DFT results

bixbyite In₂O₃ | PBEsol | lattice constant a 10.17 Å [measured: a = 10.117 Å (cubic bixbyite)]
PtSTe (P-3m1), Sb substituting for Te, 1 in 8 | RPBE (remark: doubtful: it includes the strain energy of another functional's geometry) | substitution energy 0.07 eV